Within r2SCAN meta-GGA, LiBeB (space group Pnma) is found to have a theoretical band gap of 0.00 eV.
Within DD-r²SCANH with spin-orbit coupling, defect chalcopyrite HgGa₂Te₄ is found to have a theoretical band gap of 1.33 eV.
Experiment gives BPS4 (alloy, Ibam) a band gap of 3.3 eV (UV-vis-NIR spectroscopy). BPS₄ (space group I222, no. 23) was studied in HSE06 hybrid DFT, where its theoretical band gap equals 3.27 eV.
Within r²SCAN+rVV10, TiP2Se2S4 (space group Fdd2) is found to have a theoretical band gap of 1.43 eV.